Simulation summary

Task: estimate the GGA-PBEsol result for rock-salt EuTe (remark: without LO-TO splitting).
Answer: top optical phonon 123 cm-1
Experiment gives EuTe (Fm-3m) a highest zone-centre phonon of 109.5 cm⁻¹ (film, 5 K, far-infrared transmission).